In the lab, unstrained FePS3 (C2/m) shows a volume of 19.57 Å³/atom (diffraction). Calculations on FePS3 (space group C2/m) (biaxially strained by +2.4% in the (001) plane) with optB88-vdW (remark: not the ground state) yield a volume of 20.3 Å³/atom. With AM05, we obtain for Ti2PdZn (space group P4/mmm) (-3% biaxial strain in the (001) plane) a volume of 14.9 Å³/atom. Calculations on Nb2MoO6 (space group P4_2/mnm) with PBEsol yield a volume of 11.4 Å³/atom. Calculations on SnCdS2 (space group P-6m2) with LDA yield a volume of 28.4 Å³/atom.